rVV10 run on GdSI [Pmmn] finished: volume = 34.9 Å³ per atom
WC run on MgEr2 [I4/mmm], (001) surface, 6.6 Å film finished: magnetic moment = 1.51 μB per atom
r2SCAN meta-GGA run on Na4TiO4 [P-1], V_Na (q = 0) defect (site 3 of 4), 36-atom simulation cell finished: mean outward shift of the defect site's first shell of neighbours = 0.191 Å, largest shift of a host atom = 0.355 Å
HSE06 hybrid DFT run on wurtz-kesterite Ag2ZnSiS4, Pb_Ag defect (site 1 of 2), substituted fraction x = 1/8 finished: computed widest gap near the Fermi level = 2.679 eV, computed gap between filled and empty levels = 0.000 eV; vs measured: undoped Ag2ZnSiS4 (Pc): optical gap 3.28 eV (at an unstated temperature, by diffuse reflectance spectroscopy)
DFT (PBEsol) run on SrAu2Ag2 [I4/mmm], Cu_Ag defect, substituted fraction x = 1/10 finished: substitution energy = 0.31 eV
DFT (PBEsol) run on AlSb [P4_2/mnm] finished: hole mass (harmonic mean over directions) = 0.317 m_e; vs measured: AlSb (F-43m): hole mass 0.4 m_e
MACE-MPA-0 (machine-learned potential) run on FeCo3Pd2 [P-3m1] finished: bulk modulus = 172 GPa
SG4 run on SrCaCr2O8 [I-4m2], (100) surface, 11.1 Å film finished: electron affinity = 4.59 eV
r2SCAN meta-GGA run on tetragonal Na3SbS4 [P-421c] finished: formation energy = -0.96 eV per atom
PBEsol+DMFT run on Mn3AlB4 [Pmmm] finished: largest lasting moment of a d shell in the paramagnet = 1.365 μB, largest instantaneous moment of a d shell = 2.208 μB
BEEF-vdW run on TiAl3, film with its surfaces parallel to the (111) planes, slab thickness of about 11 Å finished: work function = 4.60 eV
HSE06 hybrid DFT run on HfAuCuIn [F-43m], (110) facet, 9.2 Å thick layer (remark: doubtful: it includes the strain energy of another functional's geometry) finished: surface energy = 1.32 J/m²
HSE06 hybrid DFT run on La2YIn3Se4S2 [P-1] finished: formation energy = -1.53 eV per atom
r²SCAN+D3(BJ) run on Ta2W2O11 [R-3m], Zr_Ta defect, substituted fraction x = 1/4 finished: net spin moment of the cell = 1 μB, largest spin moment on one atom = 0.267 μB
r2SCAN meta-GGA run on In2S2Se, sheet finished: ionization energy = 6.88 eV
PBEsol+DMFT run on RhNiCuZn [F-43m], Cd_Cu defect, substituted fraction x = 1/8 finished: largest lasting moment of a d shell in the paramagnet = 0.322 μB, largest instantaneous moment of a d shell = 1.079 μB
PBEsol+DMFT run on tetragonal SrMoO4, Rh_Mo defect, 25% Rh doping finished: largest lasting moment of a d shell in the paramagnet = 0.565 μB, largest instantaneous moment of a d shell = 1.529 μB
HSE06 hybrid DFT run on PdNi2Al3 [P4/mmm], (101) facet, 8.3 Å thick layer finished: computed band gap = 0.00 eV
HSE06 hybrid DFT run on ScVO4 [Cmcm] finished: median energy of the optical transitions = 8.727 eV
DFT (PBEsol) run on SiBiTe3, Pb_Bi defect in a sheet, substituted fraction x = 1/6 finished: substitution energy = 0.32 eV
DFT (PBEsol) run on Pb6SSe2Te3 [P3m1], Ga_Pb defect (site 1 of 6), substituted fraction x = 1/18 finished: computed gap between filled and empty levels = 0.000 eV
TM run on SnHgS2 [P-3m1], (11-20) facet, 3.6 Å thick layer finished: electron affinity = 3.59 eV
r2SCAN meta-GGA run on Na2NbVS4 [P-6m2], Ti substituting for V, 1 in 4 finished: net spin moment of the cell = 0.962 μB, largest spin moment on one atom = 0.387 μB
r²SCAN+D3(BJ)-ATM run on LaYO2 [R-3m], (11-20) facet, 13.4 Å thick layer finished: work function = 2.31 eV
HSE12 run on CdHgMgO3 [Cc] finished: computed band gap = 1.92 eV
BEEF-vdW run on UCoGe [Pnma], (010) facet, 6.5 Å thick layer (remark: doubtful: it includes the strain energy of another functional's geometry) finished: surface energy = 1.48 J/m²
r2SCAN meta-GGA run on CdHgC4N4Se4 [P1], I_Se defect, substituted fraction x = 1/8 finished: lattice constant a = 4.702 Å, lattice constant b = 8.843 Å, lattice constant c = 8.846 Å, mean distance from the doped site to its nearest neighbour = 2.025 Å, change in volume per atom = 5.114 %
PET-OMat-S (machine-learned potential) run on Mg2Hg4Se3Te3 [P1], Cd_Hg defect (site 3 of 4), substituted fraction x = 1/12 finished: substitution energy = -0.73 eV
DFT (PBEsol) run on Nb5Mo4 [I4/mmm] finished: density of states within about 0.2 eV of the Fermi level = 0.632 states/eV per atom, shear modulus (Hill average) = 88.29 GPa, Young's modulus (Hill average) = 234.1 GPa, elastic constant C11 = 381.0 GPa, elastic constant C12 = 142.1 GPa, elastic constant C13 = 142.9 GPa
DFT (PBEsol) run on GaAl4P4As [Imm2], (100) facet, 7.8 Å thick layer finished: surface energy = 0.93 J/m²
r²SCAN+SOC run on RhPd [P-3m1] finished: density of states within about 0.2 eV of the Fermi level = 1.808 states/eV per atom, mean Fermi velocity = 2.668 10⁵ m/s
r2SCAN meta-GGA run on Co2AgAl3 [P4/mmm], (110) facet, 10.0 Å thick layer finished: density of states within about 0.2 eV of the Fermi level = 0.497 states/eV per atom